Computed values

## Al₅As₄Ga₂Sb₃ in R3m
LC-ωPBE results
volume: 24.4 Å³/atom

## NbTaV₃ in Cm, at 9 GPa
SevenNet-0 (machine-learned potential) results
volume: 14.9 Å³/atom

## AgCuInPd in P4mm
DFT-HSE06 results
volume: 16.6 Å³/atom

## hexagonal SeZn, uniaxial strain ε = +3% along [1-100]
DFT-r2SCAN results
volume: 23.0 Å³/atom
observed: unstrained SeZn (P63mc): volume 22.39 Å³/atom (diffraction)

## Mg₇S₂Se₃Te₂ in R3m, (0001) biaxial strain, ε = +2%
vdW-DF-cx results
volume: 27.9 Å³/atom

## CuGaRh₂ in Fm-3m
DFT-HSE06 results
volume: 13.1 Å³/atom

## ordered InAs₀.₈Sb₀.₂ in I-4m2, uniaxial strain ε = +0.8% along [001]
SOGGA results
volume: 29.2 Å³/atom

## ordered Mg₀.₅Zn₀.₅Pt₃ in Fm-3m
SG4 results
volume: 14.7 Å³/atom